Tm3Sb (P42/n): calculated and measured properties

Volume. Calculations give 27.73 Å³/atom with r2SCAN+rVV10, 27.12 Å³/atom with DFT-PBEsol and 28.12 Å³/atom with DFT-r2SCAN. In the lab it is 27.97 Å³/atom (273 K, diffraction).